DFT results

- VZn2BiO6 in P-1: r2SCAN calculated electronic band gap 3.02 eV [measured: band gap = 2.4 eV (powder, diffuse reflectance)]
- δ-Al3Ni2: r2SCAN calculated electronic band gap 0.00 eV
- BiTl4Br7 in C2/m: r²SCAN+rVV10 calculated electronic band gap 1.50 eV
- Y0.5Sb1.5S3 in Pnma, randomly mixed alloy: HSE06 calculated electronic band gap 2.15 eV
- Cu2SiSe0.312S2.688 in Cc, random alloy: HSE06 calculated electronic band gap 2.33 eV
- ZrNa2Se3 in C2/m: r2SCAN calculated electronic band gap 1.69 eV
- Mn0.75Ni0.25TiO3 in R-3, randomly mixed alloy: HSE06 calculated electronic band gap 3.34 eV
- hexagonal GST-124: r²SCAN+rVV10 calculated electronic band gap 0.33 eV
- Mg0.5Ni0.5Ta2O6 in P42/mnm, randomly mixed alloy: HSE06 calculated electronic band gap 4.43 eV
- LaSAt in R-3m: r²SCAN+rVV10 calculated electronic band gap 2.52 eV
- In0.031B0.969P in F-43m, randomly mixed alloy: HSE06 calculated electronic band gap 1.89 eV
- LaCo0.5V0.5O3 in Pnma, randomly mixed alloy: HSE06 calculated electronic band gap 2.24 eV
- Sr3B2S6 in C2/c: r2SCAN calculated electronic band gap 2.66 eV
- SrHf0.5Zr0.5O3 in Pnma, randomly mixed alloy: HSE06 calculated electronic band gap 5.64 eV
- V7S12 in C2/m: r²SCAN+rVV10 calculated electronic band gap 0.00 eV
- La2Cu0.25Pd0.75O4 in I4/mmm, randomly mixed alloy: HSE06 calculated electronic band gap 1.56 eV
- HfS2Br2 in P-1: r²SCAN+rVV10 calculated electronic band gap 1.88 eV
- Cu2ZnSi0.375Sn0.625S4 in Pmn21, randomly mixed alloy: HSE06 calculated electronic band gap 1.61 eV
- Ga2Pu in P6/mmm: r2SCAN calculated electronic band gap 0.00 eV
- BaGe0.125Si0.875O3 in P212121, randomly mixed alloy: HSE06 calculated electronic band gap 6.16 eV
- tantalum(IV) selenide in R-3m: r²SCAN+rVV10 calculated electronic band gap 0.00 eV [measured: TaSe2 (P63/mmc): band gap = 0 eV (a metal, no gap)]
- Zr0.767Ti0.233S3 in P21/m, randomly mixed alloy: HSE06 calculated electronic band gap 1.76 eV
- ZnS0.109Se0.891 in F-43m, randomly mixed alloy: HSE06 calculated electronic band gap 2.49 eV
- LaAl0.125Cu0.875O3 in R-3c, randomly mixed alloy: HSE06 calculated electronic band gap 1.71 eV
- InAlO3 in R-3c, randomly mixed alloy: HSE06 calculated electronic band gap 4.12 eV
- BaYMn2O5 in P4/mmm: r²SCAN+U calculated electronic band gap 0.00 eV
- TaNbO5 in C2/c, randomly mixed alloy: HSE06 calculated electronic band gap 4.30 eV
- Ir0.25Ti0.75O2 in Pbca, randomly mixed alloy: HSE06 calculated electronic band gap 1.22 eV
- Al0.5In1.5O3 in R-3c, randomly mixed alloy: HSE06 calculated electronic band gap 3.21 eV
- BaSrSiO4 in Pnma, randomly mixed alloy: HSE06 (remark: The cell didn't keep the structure that is given, since the atoms of one kind of site moved 0.28 Å together, so its values are those of a distorted form) calculated electronic band gap 6.33 eV
- Ge0.875Cd0.125Se in Pnma, random alloy: HSE06 (remark: The cell didn't keep the structure that is given, since its atoms moved up to 1.0 Å from their sites, the atoms of one kind of site moved 0.71 Å together and it was strained by 10%, so its values are those of a distorted form) calculated electronic band gap 1.19 eV
- C18H8O6Re2 in P21/c: r²SCAN+rVV10 calculated electronic band gap 3.03 eV